Calculated properties

## fluorite ZrO$_{2}$
r²SCAN+rVV10 results
volume: 10.9 Å³/atom
experiment: volume = 10.99 Å³/atom (diffraction)

## YTh$_{3}$Cr$_{8}$Al$_{6}$C$_{6}$ (Cm, monoclinic)
r²SCAN results
density: 6.75 g/cm³
energy above competing phases: 27 meV/atom
cohesive energy: 5.17 eV/atom
states at Fermi level: 0.25 per eV per atom

## MnTcO3 (R-3)
r²SCAN+U results
volume: 11.3 Å³/atom

## NiBSb$_{2}$ (P$\bar{1}$, triclinic)
r²SCAN+rVV10 results
volume: 18.6 Å³/atom

## niobium manganese carbide (Nb$_{3}$Mn$_{3}$C) (I4$_{1}$md, tetragonal)
r²SCAN results
largest atomic moment: 3.36 μB
magnetisation: 0.26 T
size of the spin polarisation at Fermi level: 11 %
lead of parallel spins over the best other order: -135 meV per magnetic atom

## TiTa7Fe4Ir6Sn8 (R3m)
r²SCAN results
bulk modulus: 179 GPa

## TlPbOI (C2/m, monoclinic)
HSE06 results
calculated band gap: 2.88 eV

## manganese iron boride (MnFeB) (Cmcm, orthorhombic)
r²SCAN results
formation energy: -0.26 eV/atom

## indium niobium tungsten nitride (InNbWN$_{4}$) (P3, trigonal)
r²SCAN results
density: 6.52 g/cm³
energy above competing phases: 113 meV/atom
cohesive energy: 5.66 eV/atom
states at Fermi level: 0.25 per eV per atom

## scandium zirconium nitride (ScZr$_{3}$N$_{5}$) (Cmcm, orthorhombic), without spin polarization
r²SCAN results
density: 5.81 g/cm³
cohesive energy: 6.84 eV/atom

## NaRaP (Pnma)
r²SCAN results
magnetic moment: 0.00 μB/atom

## SiP$_{2}$N$_{4}$S (P3, trigonal)
r²SCAN+rVV10 results
formation energy: -0.57 eV/atom

## Cu2VO3 (C2/m)
r²SCAN+U results
remark: the magnetic order is undecided
magnetic moment: 0.00 μB/atom

## C$_{4}$H$_{2}$O$_{2}$N$_{4}$Se$_{9}$ (C2, monoclinic)
HSE06+D3 results
magnetic moment: 0.00 μB/atom

## Cu2PtO4 (C2/m)
r²SCAN+U results
formation energy: -0.67 eV/atom

## magnesium hafnium vanadium nitride (Mg$_{2}$Hf$_{2}$VN$_{5}$) (C2/m, monoclinic), double counting: fixed, bands: pbesol, kelvin: 600
PBEsol+DMFT at 600 K with a fixed double counting, paramagnetic results
paramagnet's gap by DMFT: 0.0 eV
paramagnet's largest lasting local moment along one axis by DMFT: 1.28 μB
largest instantaneous local moment along one axis by DMFT: 2.04 μB